DFT results

formula; symmetry; system; method; remark; result; experiment
As1 Pt5 Y1; P4/mmm; neutral point defect Pt(As), 28-atom cell, from the pure elements; rev-vdW-DF2; doubtful: it includes the strain energy of another functional's geometry; E_f 1.62 eV; -
(11-20)-oriented Cu1 La2 Si2 Zn1 surface; P-6m2; 6.2 Å film; DFT-PBEsol; -; γ_surf 1.42 J/m^2; -
(0 1 0)-oriented Be1 S3 Zn2 surface; Imm2; 5.5 Å film; PET-OMAD-S+D3(BJ) (machine-learned potential); -; γ_surf 0.90 J/m^2; -
Cu8 Ge1 Si1; P4/m; -; DFT-HSE06; -; compression modulus 131 GPa; -
Au5 Sn1; C2/m; -; TPSS; -; density of states within about 0.4 eV of the Fermi energy 0.289 states/eV per atom; -
chalcopyrite CdSnP2; I-42d; -; DFT (LDA); -; "calculated maximum bandgap in the neighbourhood of the Fermi energy 0.278 eV; calculated highest occupied to lowest unoccupied eigenvalue gap 0.278 eV"; band gap = 1.17 eV (chalcopyrite, direct, lowest interband transition A)
Al6 Co2 Ni3 Rh1; Amm2; point defect Pd(Co) (site 2 of 2), 1 in 4; WC; doubtful; net spin magnetisation per cell 1.245 μB; -
CsCu3SSe; Cm; -; DFT-PBEsol; -; V/N 27.5 Å³ per atom; -
Zr3C2Sn MAX phase; -; neutral point defect v(Zr) (3-fold site), 36-atom cell, from the pure elements; SG4; doubtful: it includes the strain energy of another functional's geometry; E_f 5.55 eV; -
CdGeBr4; C2/m; -; N12; -; electron band mass 0.47 m_0; -
Ir5 Sc6; Immm; -; DFT-PBEsol; -; θD from the mean sound velocity 319.2 K; -
B12 Hf1; Fm-3m; -; DFT-r2SCAN; -; "lattice constant a 7.373 Å; D_calc 5.108 g/cm3; mean NN distance 1.755 Å; smallest interatomic separation 1.673 Å"; a = 7.377 Å